Li2Co(PO4)F (Pnma): theory against experiment

Volume. Experiment gives 10.08 Å³/atom (293 K, diffraction). Calculations give 10.01 Å³/atom with r2SCAN+U and 9.89 Å³/atom with r2SCAN+U+rVV10.